Computed values

Task: estimate the hybrid DFT (HSE06) result for RbFeMo2O8 [P-3m1] (remark: in its own antiferromagnetic order).
Answer: magnetic moment per atom 0.00 μB/atom

As measured, KClO3 (P21/m) has a band gap of 8.0 eV (reflection and photoemission yield spectra).
Q: What does r²SCANh give for monoclinic chlorate of potash?
A: The calculated band gap E_g is 6.94 eV.

In the lab, Ni2P (P-62m) shows a volume of 11.17 Å³/atom (diffraction).
Task: estimate the DFT-LDA result for Ni2P (dinickel phosphide) [P-62m, hexagonal].
Answer: average volume per atom 10.5 Å³/atom

Task: estimate the hybrid DFT (HSE06) result for L10 PtHg.
Answer: E_form -0.12 eV per atom

Measurements on Sr(NO3)2 (Pa-3) find an electronic permittivity of 2.46.
Task: estimate the DFT (PBEsol) result for Sr(NO3)2 (strontium nitrate) [Pa-3, cubic] (r²SCAN-relaxed geometry) (remark: on the structure from r²SCAN).
Answer: high-frequency dielectric constant 2.59

Experimentally, Pt (Fm-3m) has a volume of 15.08 Å³/atom (diffraction).
Task: estimate the BLYP result for face-centered cubic platinum.
Answer: average volume per atom 16.6 Å³/atom

In experiments on NbN (Fm-3m), the volume is 10.57 Å³/atom (diffraction).
Task: estimate the BEEF-vdW result for NbN [Fm-3m].
Answer: average volume per atom 10.9 Å³/atom

Task: estimate the B3LYP result for CuAl2-type Zr2Ni.
Answer: magnetic moment per atom 0.00 μB/atom

Experimentally, MnB (Pnma) has a saturation moment per atom of 0.96 μB (extrapolated to 0 K).
Task: estimate the DFT (r2SCAN) result for β-manganese monoboride.
Answer: magnetic moment per atom 1.04 μB/atom

Measurements on NaH3Se2O6 (P21/c) find an optical gap of 4.9 eV (single crystal, 298 K, approximate value, optical absorption edge).
Q: What does LC-ωPBE give for NaH3Se2O6 (sodium trihydrogen selenite) [P21/c, monoclinic] (r²SCAN-relaxed geometry)?
A: The calculated band gap E_g is 11.36 eV.

Experiment gives YAu2 (I4/mmm) a = 3.691, c = 8.959 Å (MoSi2 type).
Q: What does revTPSS give for YAu2 [I4/mmm, tetragonal]?
A: The cell parameter a is 3.683 angstrom and the unit-cell edge length c is 9.001 angstrom.

Task: estimate the CAM-B3LYP result for defect chalcopyrite zinc thiogallate (r²SCAN-relaxed geometry).
Answer: calculated lowest direct bandgap 6.25 eV

In the lab, BAs (F-43m) shows a volume of 13.63 Å³/atom (diffraction).
Q: What does r²SCAN+D3 give for cubic BAs [F-43m]?
A: The average volume per atom is 13.5 Å³/atom.

Experimentally, PtS2 (P-3m1) has a formation enthalpy of -108.8 kJ/mol.
Task: estimate the r²SCAN+D4 result for 1T-platinum(IV) sulfide.
Answer: E_form -0.45 eV per atom

Q: What does DFT (PBEsol) give for spinel zinc chromite (geometry optimized at the r²SCAN+U level) (remark: on the structure from r²SCAN+U, of the electrons alone, at long wavelengths)?
A: The optical index n is 2.52 and the optical anisotropy Δn is 0.000.

When CsSnCl3 (Pm-3m) is measured, the volume is 33.35 Å³/atom (diffraction).
Task: estimate the B3LYP result for cubic CsSnCl3 [Pm-3m].
Answer: average volume per atom 37.0 Å³/atom

Experiment gives C (Fd-3m) a volume of 5.67 Å³/atom (diffraction).
Task: estimate the B3LYP result for C [Fd-3m].
Answer: average volume per atom 5.7 Å³/atom

In the lab, Sb2O5 (phase not stated) shows a band gap of 3.0 eV (anodic passive film on the metal).
Q: What does r²SCANh give for Sb2O5 [C2/c]?
A: The calculated band gap E_g is 2.31 eV.

Task: estimate the PBE0 result for marcasite-type iron diselenide.
Answer: calculated lowest direct bandgap 3.21 eV

As measured, AlAs (F-43m) has a volume of 22.67 Å³/atom (diffraction).
Task: estimate the hybrid DFT (HSE06) result for zinc blende aluminum arsenide.
Answer: average volume per atom 22.9 Å³/atom

Measurements on ThRh3 (Pm-3m) find a formation enthalpy of -321.7 kJ/mol (cubic, 298 K).
Task: estimate the DFT (r2SCAN) result for ThRh3 [Pm-3m, cubic].
Answer: E_form -0.73 eV per atom

Task: estimate the HSE06+D3 result for 1T-NiTe2 [P-3m1] (remark: D3 may have made this false).
Answer: magnetic moment per atom 0.14 μB/atom

Q: What does HSEsol give for L12 Pd3Sn [Pm-3m, cubic]?
A: The E_form is -0.68 eV per atom.

Experiment gives CsPb2Br5 (I4/mcm) a = 8.493, c = 15.179 Å (layered tetragonal, single crystal, 300 K, single-crystal XRD).
Task: estimate the AM05 result for tetragonal CsPb2Br5 [I4/mcm, tetragonal].
Answer: cell parameter a 8.460 angstrom and unit-cell edge length c 16.004 angstrom